Simulation summary

HSE06 gives Ga4Al2AsSb5 (#5) (-1% biaxial strain in the (001) plane) a computed minimum direct energy gap of 1.181 eV, a hole effective mass (harmonic mean over directions) of 0.143 m_e, a ΔE vs. the undeformed cell of 2.103 meV atom⁻¹ and an average in-plane normal stress (+ tensile, − compressive) of -1.155 GPa.
TM predicts that TaVSi6C8 (#6) (+3% uniaxial strain along [100]) has a reflectance (589 nm) of 32.95 %, an index of refraction at 589 nm of 3.453, an extinction coefficient k at 589 nm of 0.879, an index of refraction at 193 nm of 2.975 and an extinction coefficient k at 193 nm of 1.956.
HSE06 gives Nb2Ga (I4/mmm) a heat of formation of -0.26 eV atom⁻¹.
HSE06 predicts that Y3Zn2Ga (P-3m1) (+2.4% biaxial strain in the (0001) plane, other dimensions held) has a computed band gap Eg of 0.00 eV.
WC gives La2Ag2AlInGa4 (Pmm2) a heat of formation of -0.51 eV atom⁻¹.
HSE06 gives AuNi2In2 (#107) (remark: doubtful: it relaxed to a cell whose proportions differ from the given one's by over 8%) a density of states within about 0.2 eV of the Fermi energy of 0.428 states/eV per atom.
MACE-MPA-0 (machine-learned potential) gives V4Mn (#87) a heat of formation of -0.14 eV atom⁻¹.
PBEsol+DMFT gives SrNiPt3S5O3 (#8) a largest paramagnetic-state d-shell local moment at long times of 1.712 μ_B and a maximum equal-time d-shell moment of 1.801 μ_B.
HSE06 gives Nb4Mn (#87) a computed band gap Eg of 0.00 eV.
PBEsol gives Rb2MgBr2Cl2 (#139) a K0 of 21 GPa.
GAM gives Cs2CuAuCl6 (#139) (remark: doubtful) an εs of 14.5.
PBEsol predicts that CsCrTe2 (#160) (at 1 GPa) has a lattice constant a of 4.089 Å, a c-axis lattice parameter of 25.11 Å, a mass density of 6.032 g/cm³, a mean nearest-neighbor separation of 2.962 Å, a shortest Te nearest-neighbour distance of 2.732 Å and a first-shell Te bond distance (max.) of 2.741 Å.
PET-MAD-S 1.6 (machine-learned potential) gives La4RhLi3 (#25) (remark: doubtful: it relaxed to a cell whose proportions differ from the given one's by over 8%) a K0 of 31 GPa.
PBEsol gives YScAl6 (P4/mmm) (on the lattice of YScGa6) a density of states within about 0.2 eV of the Fermi energy of 0.310 states/eV per atom.
MACE-MPA-0 (machine-learned potential) gives HfWN2 (#174) (-1.6% biaxial strain in the (10-10) plane) an atomic volume of 11.5 Å³ per atom.
PBEsol gives PNi2GaO6 (R3) an elastic constant C13 of 125.1 GPa, an elastic constant C33 of 311.4 GPa, an elastic constant C44 of 64.76 GPa, a max. atomic spin moment ms of 1.462 μ_B, a Poisson's ratio (Hill) of 0.329 and a polycrystalline longitudinal sound velocity of 7.338 km s⁻¹.
GFN1-xTB (tight binding) predicts that WMo3S6Se2 (#44) (at 0.5 GPa) (remark: doubtful: it relaxed to a cell whose proportions differ from the given one's by over 8%) has an electron effective mass of 0.83 m_e.
PBEsol predicts that MgCd6Se5Te2 (R3m) (remark: doubtful: the gap is so narrow that the bands may be crossed or inverted) has a computed band gap Eg of 0.05 eV.
HSE12 predicts that Sn2HgZn2Te5 (#160) has a computed minimum direct energy gap of 0.997 eV.
SevenNet-0 (machine-learned potential) predicts that In3Ga5As8 (R3m) has an atomic volume of 26.0 Å³ per atom.
AM05 predicts that ordered Hg0.5Mg0.5S (#160) has a min. optical phonon freq. at Γ (imag. as negative) of 49.03 cm-1.
HSE06 gives AuBiS (#1) (remark: doubtful: it includes the strain energy of another functional's geometry) a heat of formation of 0.03 eV atom⁻¹.
rev-vdW-DF2 predicts that V2TiS4Se2 (#156) (on the lattice of V2CrS4Se2) has a mean nearest-neighbor separation of 2.407 Å and a mean bond length between the Ti site and its 6 nearest neighbours of 2.519 Å.
SevenNet-l3i5 (machine-learned potential) gives Ba2CuWO6 (I4/mmm) an atomic volume of 14.2 Å³ per atom. Measurements on Ba2CuWO6 (I4/m) find a volume of 13.37 Å³/atom (diffraction).
DD-r²SCANH predicts that BaPdO3 (P63/mmc) has a computed band gap Eg of 3.70 eV.
SevenNet-l3i5 (machine-learned potential) predicts that ZrRhGa (#62) has an atomic volume of 17.5 Å³ per atom.
r2SCAN gives Mn2FeIr2CoAl2 (P-4m2) a density of states within about 0.2 eV of the Fermi energy of 0.434 states/eV per atom, an electron spin polarization in an energy window around EF of 5.42 % and a max. atomic spin moment ms of 3.463 μ_B.
r2SCAN predicts that Mo5Ag2 (C2/m) has a heat of formation of 0.49 eV atom⁻¹.
r2SCAN gives CdAsP (C2) a heat of formation of 0.12 eV atom⁻¹.
GAM gives Ga2AlAs2Sb (#156) a GH of 33.22 GPa, a VRH-averaged elastic modulus E of 80.94 GPa, an elastic constant C11 of 94.75 GPa, an elastic constant C12 of 29.55 GPa, an elastic constant C13 of 17.21 GPa and an elastic constant C33 of 113.4 GPa.
PBEsol gives Zr4HfAlN6 (C2/m) a min. optical phonon freq. at Γ (imag. as negative) of 121.1 cm-1.
AM05 gives Al5P4Sb (R3m) (remark: doubtful: it includes the strain energy of another functional's geometry) a heat of formation of -0.39 eV atom⁻¹.